Volume: calculated and measured

Y2Cu2O5 (Pna21)
- calculated, hybrid DFT (HSE06): 13.08 Å³/atom
- calculated, DFT (r2SCAN): 13.1 Å³/atom
- calculated, r²SCAN+U: 13.11 Å³/atom
- measured: 13.05 Å³/atom (diffraction)
- measured: 13.07 Å³/atom (diffraction)

C7H7NO5S (P-1)
- calculated, r²SCAN+rVV10: 9.95 Å³/atom
- measured: 10.45 Å³/atom (130 K, diffraction)

TaO (Fm-3m)
- calculated, DFT (r2SCAN): 11.12 Å³/atom
- calculated, hybrid DFT (HSE06): 10.98 Å³/atom
- calculated, DFT (LDA): 10.62 Å³/atom
- measured: 10.81 Å³/atom (diffraction)

C12H8INO2 (Fdd2)
- calculated, r²SCAN+rVV10: 10.79 Å³/atom
- measured: 11.64 Å³/atom (293 K, diffraction)